Computed values

Crystal	Space group	Case	Functional	Remark	Result	measured
cubic cadmium oxide	Fm3̄m	-	PBEsol	doubtful	near-Fermi-level density of states (DOS, window half-width ≈ 0.2 eV) 0.046 states/eV per atom	-
δ-AuSn	-	uniaxial [112̄0] strain of +2%	LDA	-	near-Fermi-level density of states (DOS, window half-width ≈ 0.2 eV) 0.334 states/eV per atom; average Fermi velocity 11.21 10⁵ m/s	-
cubic Rh1 Ti1	Pm3̄m	lattice fixed to that of TiCo	LDA	-	near-Fermi-level density of states (DOS, window half-width ≈ 0.2 eV) 1.201 states/eV per atom; average Fermi velocity 3.885 10⁵ m/s	-
trigonal ordered Ge₀.₇₅Sn₀.₂₅	P3m1	-	TPSS	-	near-Fermi-level density of states (DOS, window half-width ≈ 0.2 eV) 0.170 states/eV per atom	-
PtNiCu	P3m1	-	r²SCAN	-	near-Fermi-level density of states (DOS, window half-width ≈ 0.2 eV) 0.820 states/eV per atom; average Fermi velocity 3.959 10⁵ m/s; spin polarization near the Fermi level -59.87 %; largest on-site spin moment 0.819 μB	-
ordered Zr₀.₅Ti₀.₅SnTe₄	-	nanosheet	PBEsol	-	near-Fermi-level density of states (DOS, window half-width ≈ 0.2 eV) 0.474 states/eV per atom	-
alpha-tin	-	uniaxial [001] strain of +1.6%	PBE+D3(BJ)	-	near-Fermi-level density of states (DOS, window half-width ≈ 0.2 eV) 0.068 states/eV per atom; strain energy Es 1.112 meV/atom; σ (uniaxial, tension positive) 0.617 GPa	-
Pb2SrIrO6	Fm-3m	at 9 GPa	PBEsol	-	near-Fermi-level density of states (DOS, window half-width ≈ 0.2 eV) 0.525 states/eV per atom	-
monoclinic ordered Ge₀.₅SiSn₀.₅C	Cm	+1.5% axial strain along [010] at fixed cross-section	SCAN	-	near-Fermi-level density of states (DOS, window half-width ≈ 0.2 eV) 0.031 states/eV per atom	-
Co2TlS2	I4/mmm	-	rev-vdW-DF2	-	near-Fermi-level density of states (DOS, window half-width ≈ 0.2 eV) 0.693 states/eV per atom; spin polarization near the Fermi level 24.48 %; largest on-site spin moment 0.754 μB	ordered moment 0.82 μB (for Co, saturated moment per Co)
CoNiSi4	P4/mmm	at 1.5 GPa	PBEsol	-	near-Fermi-level density of states (DOS, window half-width ≈ 0.2 eV) 0.182 states/eV per atom	-
hexagonal molybdenum phosphide	-	-	LDA	-	near-Fermi-level density of states (DOS, window half-width ≈ 0.2 eV) 0.386 states/eV per atom; average Fermi velocity 6.288 10⁵ m/s	-
orthorhombic Ge2 Nb1 Si2 Ti3	Pmmm	-	TPSS	-	near-Fermi-level density of states (DOS, window half-width ≈ 0.2 eV) 0.592 states/eV per atom	-
rhombohedral C1 Cr3 Hf2 N4	R3̄m	-	rSCAN	-	near-Fermi-level density of states (DOS, window half-width ≈ 0.2 eV) 0.189 states/eV per atom; spin polarization near the Fermi level 13.34 %; largest on-site spin moment 2.886 μB	-
trigonal C1 Ge2 Sn1	P3m1	-	r2SCAN+rVV10	-	near-Fermi-level density of states (DOS, window half-width ≈ 0.2 eV) 0.394 states/eV per atom; average Fermi velocity 8.088 10⁵ m/s	-
trigonal Cd1 Cu2 O4 Sn1	P3̄m1	-	LAK	doubtful: the average over energy may be far from the value at the Fermi level itself, and can even change the other way	near-Fermi-level density of states (DOS, window half-width ≈ 0.2 eV) 0.548 states/eV per atom	-
cubic Co1 Hf1 Si1	F4̄3m	-	r²SCAN	-	near-Fermi-level density of states (DOS, window half-width ≈ 0.2 eV) 0.863 states/eV per atom; average Fermi velocity 2.340 10⁵ m/s; spin polarization near the Fermi level -72.12 %; largest on-site spin moment 0.665 μB	-
trigonal In1 Te3 V1	P3m1	+1% equibiaxial strain in (0001)	LDA	-	near-Fermi-level density of states (DOS, window half-width ≈ 0.2 eV) 0.664 states/eV per atom; spin polarization near the Fermi level 93.90 %; largest on-site spin moment 2.507 μB	-
hexagonal C1 Ge1 Nb2	P6₃/mmc	lattice fixed to that of Nb₂CSn	r²SCAN	-	near-Fermi-level density of states (DOS, window half-width ≈ 0.2 eV) 0.441 states/eV per atom	-
rhombohedral C1 N1 Zr2	R3̄m	uniaxial [112̄0] strain of -0.75%	PBEsol	-	near-Fermi-level density of states (DOS, window half-width ≈ 0.2 eV) 0.251 states/eV per atom; average Fermi velocity 8.216 10⁵ m/s; strain energy Es 0.955 meV/atom; σ (uniaxial, tension positive) -3.248 GPa	-
LaZn2	P6/mmm	+1.5% shear strain between [1-100] and [0001]	PBE+D3	-	near-Fermi-level density of states (DOS, window half-width ≈ 0.2 eV) 0.842 states/eV per atom; average Fermi velocity 3.980 10⁵ m/s; strain energy Es 0.294 meV/atom; shearing stress 0.296 GPa	-
tetragonal ordered InP₀.₅Sb₀.₅	P4/mmm	-	PBEsol	-	near-Fermi-level density of states (DOS, window half-width ≈ 0.2 eV) 0.571 states/eV per atom; average Fermi velocity 7.545 10⁵ m/s	-
NbMo	Pm-3m	-	AM05	-	near-Fermi-level density of states (DOS, window half-width ≈ 0.2 eV) 0.580 states/eV per atom; average Fermi velocity 8.427 10⁵ m/s	-
PtRhCo2	P2/m	-	PBEsol	-	near-Fermi-level density of states (DOS, window half-width ≈ 0.2 eV) 1.411 states/eV per atom; average Fermi velocity 2.362 10⁵ m/s; spin polarization near the Fermi level -58.45 %; largest on-site spin moment 1.926 μB	-